Computed values

compound & symmetry & system & expt. & functional & remark & result \\
\hline
F3 In1 & Pm-3m, cubic & -3.6% biaxial strain in the (001) plane, other dimensions held & - & r²SCAN & - & average nearest-neighbor distance ⟨d_NN⟩ 2.016 Å; shortest In–X distance (X in the first shell) 1.998 Å; first-shell In bond distance (max.) 2.072 Å \\
Ca2 O6 Sn1 Ti1 & P4/mmm, tetragonal & - & - & rigid-ion Morse (force field) & - & elastic stiffness constant C44 97.09 GPa; ν_H 0.254; v_L (polycrystal) 7.994 km/s; transverse elastic wave velocity in the polycrystal 4.588 km/s; Debye characteristic temperature from elastic data 659.8 K \\
Ba1 O6 Sr1 Ti2 & P4/mmm, tetragonal & P4/mmm order with 33% unlike pairs & - & GGA-PBEsol & - & crystallographic density D_x 5.655 g/cm³; average nearest-neighbor distance ⟨d_NN⟩ 2.121 Å \\
C1 In2 K1 Sb1 & P4mm, tetragonal & +3% biaxial strain in the (001) plane & - & r²SCAN & - & average volume per atom 28.9 Å^3/atom \\
BiSb3SeTe5 & Cm & - & - & SevenNet-0+D3(BJ) (machine-learned potential) & - & lowest Γ-point phonon frequency excluding acoustic modes (imaginary reported as negative) 30.89 cm^-1 \\
ordered Si0.25Ge0.75O2 & Immm, orthorhombic & - & - & GW (G0W0 from PBE) & - & theoretical E_g 4.05 eV \\
Bi6 Ca2 Mn2 O13 & Pm, monoclinic & - & - & PBE+U & - & largest single-site spin moment (m_max) 4.630 μB \\
Cu & - & - & volume 11.81 Å³/atom (diffraction) & GGA-PBE & - & average volume per atom 12.0 Å^3/atom \\
Al1 Mn1 Mo1 & I4mm, tetragonal & - & - & LAK & - & average volume per atom 13.8 Å^3/atom \\
ordered WGe0.5Si1.5 & C2/m, monoclinic & - & - & RPBE & - & density of states within about 0.4 eV of the Fermi energy 0.158 states/eV per atom \\
O6 Pb2 Ti1 Zr1 & Pmm2, orthorhombic & started as Pm & - & SevenNet-0 (machine-learned potential) & - & heat of formation -2.40 eV per atom \\
In1 O3 Sc1 & P6_3/mmc, hexagonal & - & - & LDA & doubtful & orientationally averaged effective hole mass (harmonic average) 0.696 m_e \\